{"compound": "rock-salt erbium monosulfide", "system": "uniaxial strain ∥ [001]: +2.4%", "method": "PBE", "remark": "not the ground state", "electronic density of states near the Fermi level (within about 0.2 eV) [states/eV per atom]": 3.657, "⟨vF⟩ [10⁵ m/s]": 0.596, "spin polarisation in the vicinity of the Fermi level [%]": -94.29, "maximum atom-resolved spin moment [μB]": 2.296, "energy relative to the unstrained structure [meV per atom]": 6.222, "σ (uniaxial, tension positive) [GPa]": 3.763}
{"compound": "Ni₂PtPdO₄", "space_group": "#12", "system": "ε_biax = -1.2% in the (100) plane", "method": "LDA", "calculated energy gap [eV]": 0.0}
{"compound": "PdCoGe₂", "space_group": "#31", "system": "uniaxial strain ∥ [100]: +3%, transverse dimensions constant", "method": "PBE", "electronic density of states near the Fermi level (within about 0.2 eV) [states/eV per atom]": 0.372}
{"compound": "ZnGeN2", "space_group": "P-6m2", "method": "r2SCAN+D3(BJ)", "electronic density of states near the Fermi level (within about 0.2 eV) [states/eV per atom]": 0.313}
{"compound": "GaIn₅Te₂Se₄", "system": "ultrathin sheet, strained +3% along both in-plane axes", "method": "revPBE", "hole effective mass (harmonic mean over directions) [m0]": 2.353}
{"compound": "Sc₂Ba₃O₅F₂", "space_group": "#139", "method": "PBEsol", "hole effective mass (harmonic mean over directions) [m0]": 1.838}
{"compound": "WMoS2Se2", "space_group": "P-6m2", "system": "+1.5% biaxial strain in the (0001) plane", "measured": "WMoS2Se2 (alloy, P63/mmc): optical gap = 1.74 eV (nanostructure, UV-Vis absorbance)", "method": "PBE", "calculated energy gap [eV]": 0.3}
{"compound": "CSiO4", "space_group": "I41md", "system": "+2.4% uniaxial strain along [110]", "method": "PET-OMat-S (machine-learned potential)", "volume [Å^3/atom]": 10}
{"compound": "Ta₂SrBa₃O₉", "space_group": "#164", "system": "ε_biax = +2% in the (11-20) plane", "method": "HSE06@PBE", "calculated direct band gap [eV]": 5.221}
{"compound": "Ga₂ZnLi", "space_group": "#10", "method": "MACE-MPA-0 (machine-learned potential)", "Hill shear modulus [GPa]": 12.67, "modulus of elasticity (Hill average) [GPa]": 34.92, "Poisson's ratio (Hill)": 0.378, "longitudinal acoustic velocity (polycrystalline average) [km s⁻¹]": 3.426, "polycrystalline shear wave velocity [km s⁻¹]": 1.519, "Debye temperature from elastic constants [K]": 202.5}
{"compound": "AlBP₂", "space_group": "#156", "system": "ε_biax = -2% in the (0001) plane", "method": "r2SCAN", "εzz (z normal to the (0001) plane) [%]": 0.582}
{"compound": "AgLiClBr", "space_group": "#123", "system": "ε_biax = -1.2% in the (100) plane", "method": "PBE+D3", "volume [Å^3/atom]": 21}
{"compound": "Al₃PAs₂", "space_group": "#156", "method": "PBE", "remark": "without LO-TO splitting", "highest optical phonon frequency at Γ [cm^-1]": 418}
{"compound": "SnSi₄C₅", "space_group": "#160", "system": "uniaxial strain ∥ [11-20]: +1.5%", "method": "PET-OMat-S (machine-learned potential)", "volume [Å^3/atom]": 12}
{"compound": "Co₂PBr", "space_group": "#187", "system": "ε_biax = -1.5% in the (0001) plane", "method": "PBE", "wavenumber of the lowest-lying optical phonon at the Brillouin zone centre (negative if imaginary) [cm^-1]": 28.74}
{"compound": "Ge2SSe", "system": "sheet", "method": "LDA", "electron affinity (EA) [eV]": 3.5}